Computed values

| Compound | Space group | Case | observed | Functional | Remark | Result |
|---|---|---|---|---|---|---|
| Zr₈SnSi₃Ge₄ | No. 8 | - | - | PET-OMat-S (machine-learned potential) | - | bulk modulus B0 121 GPa |
| Ca₅Ge₃ | No. 140 | Pb_Ge center (8-fold site), 1 in 12 | - | HSE06 hybrid DFT | - | D(E) averaged from about 0.4 eV below to about 0.4 eV above EF 0.377 states/eV per atom |
| Co₂Ag (10-10) surface | No. 164 | 9.1 Å film | - | DFT (PBEsol) | - | vacuum work function 4.8 eV |
| Sc₂In₂GaN₅ | No. 166 | neutral V_N center (next to 6 In), 30-atom cell, from the pure elements | - | r²SCAN+rVV10 | - | formation energy E_f 2.6 eV |
| AuCuSn₃ (100) surface | No. 2 | 7.7 Å film | - | HSE06 hybrid DFT | doubtful: it includes the strain energy of another functional's geometry | surface formation energy 0.5 J/m^2 |
| Mo₆IrCu | No. 200 | Pt_Cu center, 1 in 4 | - | r2SCAN meta-GGA | - | lattice constant a 4.941 Å; average distance from the dopant site to its 12 nearest neighbors 2.808 Å; ΔV/V (per-atom volumes) 0.713 % |
| Y₅Ge₃ | No. 193 | Sc_Ge center, 16.7% Sc | - | optB88-vdW | - | D(E) averaged from about 0.4 eV below to about 0.4 eV above EF 0.904 states/eV per atom |
| YZr₂N₃ (001) surface | No. 139 | 13.9 Å film | - | HSE06 hybrid DFT | - | D(E) averaged from about 0.2 eV below to about 0.2 eV above EF 0.215 states/eV per atom |
| Sr₂LaInTe₄ | No. 10 | - | - | r2SCAN meta-GGA | - | lattice constant a 8.017 Å; b-axis lattice constant 4.723 Å; c-axis length 8.311 Å |
| MgCd₂Zn₃O₆ | No. 6 | neutral Hᵢ center, 24-atom cell, from the pure elements | - | DFT (PBEsol) | - | formation energy E_f 0.3 eV |
| 1T-ZrTe2 | P-3m1 | Mg substituting for Zr, 1 in 9 | - | DFT-LDA | doubtful: it includes the strain energy of another functional's geometry | ΔE_sub 1.8 eV |
| Al₂O₃ (10-10) surface | No. 194 | 5.2 Å film | bulk Al2O3 (R-3c): band gap = 9.0 eV | HSE06 hybrid DFT | - | calculated min. direct gap 4.797 eV |
| In₃NPAs | No. 8 | neutral V_N center (site 1 of 2), 36-atom cell | - | DFT (PBEsol) | - | average outward relaxation of the first-neighbor shell around the defect 0.065 Å; maximum host-atom displacement 0.538 Å |
| Ta2Nb4MoC7 | R-3m | Sn substituting for Ta, 16.7% Sn | - | r2SCAN meta-GGA | - | D(E) averaged from about 0.4 eV below to about 0.4 eV above EF 0.352 states/eV per atom |
| VMo2TaS8 | Pmm2 | - | - | PBEsol+DMFT | - | largest long-lived d-shell local moment in the paramagnetic state 0.279 μB; highest instantaneous on-site magnetic moment of the d electrons 1.796 μB |
| FePt₃ | No. 123 | Zn_Pt center (site 2 of 2), 1 in 24 | - | r2SCAN meta-GGA | - | ΔE_sub -0.6 eV |
| Ta2Al | I4/mcm | (101) surface, 17.8 Å film | - | r²SCAN+SOC | - | vacuum work function 4.2 eV |
| MgAl₂TiO₆ | No. 146 | H_O center (site 1 of 2), 1 in 24 | - | HSE06 hybrid DFT | - | ΔE_sub 5.1 eV |
| Sr₂PdCu₃Sn₄ | No. 115 | neutral Pd_Sn center (site 2 of 3), 30-atom cell, from the pure elements | - | r²SCAN+D3(BJ)-ATM | - | formation energy E_f 0.0 eV |
| Sr₂IrCoSi₂ | No. 115 | neutral Arᵢ center, 24-atom cell, from the pure elements | - | r2SCAN meta-GGA | - | formation energy E_f 1.8 eV |
| enargite-type Cu₃SbS₄ | - | Au_Sb center, 1 in 4 | - | HSE06 hybrid DFT | doubtful: the cell isn't fully relaxed | D(E) averaged from about 0.4 eV below to about 0.4 eV above EF 0.180 states/eV per atom |
| A15 Ta₃Au | - | Re_Ta center, 1 in 24 | - | DFT (PBEsol) | - | D(E) averaged from about 0.4 eV below to about 0.4 eV above EF 1.065 states/eV per atom |
| MgNi2Ga | P4/mmm | (110) surface, 8.3 Å film | - | DFT (PBEsol) | - | surface formation energy 1.3 J/m^2 |
| ZrVS₄ | No. 7 | - | - | r2SCAN meta-GGA | - | volume per atom 19 A^3/atom |